First-principles data

monoclinic HfSnS2Se2 (space group P2/m), free-standing 2D crystal, 2L
functional: PBE+D3(BJ)
remark: doubtful
electronic density of states near the Fermi level (within about 0.2 eV): 0.133 states/eV per atom

(100)-oriented monoclinic TiMoSi2 surface (space group P21/m), d_slab = 9.7 Å
functional: DFT-PBEsol
electronic density of states near the Fermi level (within about 0.2 eV): 0.696 states/eV per atom

(001)-oriented CrB-type nickel monoboride surface, d_slab = 5.9 Å
functional: DFT-PBEsol
electronic density of states near the Fermi level (within about 0.2 eV): 0.323 states/eV per atom

tetragonal PdSi (palladium monosilicide) (space group P4/nmm), (001) surface plane, d_slab = 5.0 Å
functional: DFT-PBEsol
remark: doubtful
electronic density of states near the Fermi level (within about 0.2 eV): 0.281 states/eV per atom

hexagonal ZrN (zirconium(III) nitride) (space group P63/mmc), (10-10) surface plane, d_slab = 11.1 Å
functional: DFT-PBEsol
electronic density of states near the Fermi level (within about 0.2 eV): 0.389 states/eV per atom

orthorhombic HfTiSi4 (space group F222)
functional: DFT-PBEsol
electronic density of states near the Fermi level (within about 0.2 eV): 0.344 states/eV per atom

orthorhombic TiRuO4 (space group Cmmm)
functional: DFT-PBE
electronic density of states near the Fermi level (within about 0.2 eV): 0.550 states/eV per atom
DOS spin polarization near E_F: -39.68 %
highest spin magnetic moment among all atomic sites: 0.794 Bohr magnetons

(001)-oriented delta′-dititanium nitride surface (space group I41/amd), d_slab = 4.4 Å
functional: DFT (r2SCAN)
electronic density of states near the Fermi level (within about 0.2 eV): 0.508 states/eV per atom

PtPdMg2 (space group C2/m)
functional: DFT (r2SCAN)
electronic density of states near the Fermi level (within about 0.2 eV): 0.373 states/eV per atom
avg. Fermi velocity v_F: 7.755 10⁵ m/s

tetragonal SnCuO2 (space group P4mm), free-standing 2D crystal, thickness 1 layer
functional: LDA+U
remark: doubtful
electronic density of states near the Fermi level (within about 0.2 eV): 0.318 states/eV per atom

(010)-oriented orthorhombic PtPd2Ni3Si3 surface (space group Amm2), d_slab = 21.3 Å
functional: DFT-PBEsol
electronic density of states near the Fermi level (within about 0.2 eV): 0.285 states/eV per atom

face-centered cubic cobalt metal
functional: DFT-PBEsol
electronic density of states near the Fermi level (within about 0.2 eV): 1.166 states/eV per atom
avg. Fermi velocity v_F: 3.765 10⁵ m/s
DOS spin polarization near E_F: -73.62 %
highest spin magnetic moment among all atomic sites: 1.763 Bohr magnetons
measured: Co (cubic close-packed (fcc), nanocrystalline, Fm-3m): ordered moment 1.8 μB (film, 21.6 nm, for Co, 300 K, SQUID magnetometry)

(100)-oriented monoclinic Au3CuSn4 surface (space group C2/m), d_slab = 5.5 Å
functional: DFT-PBE
electronic density of states near the Fermi level (within about 0.2 eV): 0.469 states/eV per atom

(100)-oriented orthorhombic Co2NiSi6 surface (space group Immm), d_slab = 7.6 Å
functional: BLYP
electronic density of states near the Fermi level (within about 0.2 eV): 0.542 states/eV per atom

Ni2GeSi, slab cut parallel to the (001) plane, about 12 Å thick, orientation given in the ordered crystal's axes, with hafnium in place of the outermost germanium
functional: WC
electronic density of states near the Fermi level (within about 0.2 eV): 0.525 states/eV per atom

HfTiGeSi3 (space group C2), (100) surface, 6.5 Å film
functional: DFT-PBEsol
electronic density of states near the Fermi level (within about 0.2 eV): 0.560 states/eV per atom

Zr2InC MAX phase (space group P63/mmc)
functional: DFT-PBEsol
electronic density of states near the Fermi level (within about 0.2 eV): 0.288 states/eV per atom

(100)-oriented tetragonal SrPd2Ge2 surface (space group I4/mmm), d_slab = 6.6 Å
functional: optB88-vdW
electronic density of states near the Fermi level (within about 0.2 eV): 0.462 states/eV per atom

monoclinic TaSnS2Se2 (space group P2/m)
functional: PBE+D3(BJ)
electronic density of states near the Fermi level (within about 0.2 eV): 0.386 states/eV per atom

Si2CGe (space group Pmn21)
functional: DFT-PBE
electronic density of states near the Fermi level (within about 0.2 eV): 0.176 states/eV per atom

orthorhombic PtGe2 (platinum digermanide) (space group Pnnm), (010) surface plane, d_slab = 6.2 Å
functional: DFT (LDA)
electronic density of states near the Fermi level (within about 0.2 eV): 0.536 states/eV per atom

orthorhombic MoSiO4 (space group Cmmm)
functional: DFT-PBE
electronic density of states near the Fermi level (within about 0.2 eV): 0.360 states/eV per atom
isotropic shear modulus μ (Hill approximation): 154.9 GPa
isotropic Young's modulus in the Voigt–Reuss–Hill (VRH) scheme: 389.9 GPa

orthorhombic ZrTiSi2 (space group Pmc21)
functional: DFT-PBEsol
electronic density of states near the Fermi level (within about 0.2 eV): 0.291 states/eV per atom

trigonal Pr2O3 (dipraseodymium trioxide) (space group P-3m1), (0001) surface plane, d_slab = 5.9 Å
functional: DFT-PBE
electronic density of states near the Fermi level (within about 0.2 eV): 1.856 states/eV per atom
DOS spin polarization near E_F: 100 %
highest spin magnetic moment among all atomic sites: 1.941 Bohr magnetons

(001)-oriented fcc indium metal surface, d_slab = 16.8 Å
functional: DFT-PBE
remark: doubtful
electronic density of states near the Fermi level (within about 0.2 eV): 0.557 states/eV per atom

Ni3Pd, (111) film, about 8 Å thick
functional: DFT (r2SCAN)
electronic density of states near the Fermi level (within about 0.2 eV): 0.976 states/eV per atom
DOS spin polarization near E_F: -78.27 %
highest spin magnetic moment among all atomic sites: 0.914 Bohr magnetons

Ti2CN (space group R-3m), (11-20) surface, 9.1 Å film
functional: DFT-PBE
electronic density of states near the Fermi level (within about 0.2 eV): 0.471 states/eV per atom

Ta2NbN3, slab cut parallel to the (10-10) plane, about 14 Å thick, orientation given in the ordered crystal's axes, with carbon in place of the outermost nitrogen
functional: RPBE
electronic density of states near the Fermi level (within about 0.2 eV): 0.310 states/eV per atom

orthorhombic NaSn2 (space group Fmmm)
functional: DFT-PBE
electronic density of states near the Fermi level (within about 0.2 eV): 0.420 states/eV per atom
avg. Fermi velocity v_F: 9.376 10⁵ m/s

(100)-oriented monoclinic RuCoSi2 surface (space group P21), d_slab = 13.7 Å
functional: DFT-PBE
electronic density of states near the Fermi level (within about 0.2 eV): 0.517 states/eV per atom
DOS spin polarization near E_F: -8.68 %
highest spin magnetic moment among all atomic sites: 0.528 Bohr magnetons

NiAs-type SnCu
functional: DFT-PBEsol
electronic density of states near the Fermi level (within about 0.2 eV): 0.326 states/eV per atom
avg. Fermi velocity v_F: 11.61 10⁵ m/s

Be2Mn (space group P63/mmc), (10-10) surface, 3.6 Å film
functional: DFT-PBE
remark: doubtful
electronic density of states near the Fermi level (within about 0.2 eV): 1.017 states/eV per atom